HSE03 predicts that InB2N3 [Cm] has a calculated band-gap energy of 3.3 eV. DFT-PBE gives BaSrIn2O5 [Cc] (+1.5% uniaxial strain along [100], other dimensions held) a ⟨dNN⟩ of 2.220 Å, a shortest In–neighbor distance in the first coordination shell of 2.053 Å and a longest center-to-vertex distance in the In coordination polyhedron of 2.396 Å. DFT-PBEsol gives bismuth vanadium tetraoxide [P4/nbm] a cell volume per atom of 12 Å³/atom. Measurements on BiVO4 (Pbcn) find a volume of 13.51 Å³/atom (diffraction). optB88-vdW gives Hf2CN [Pmmn] a cell volume per atom of 12 Å³/atom.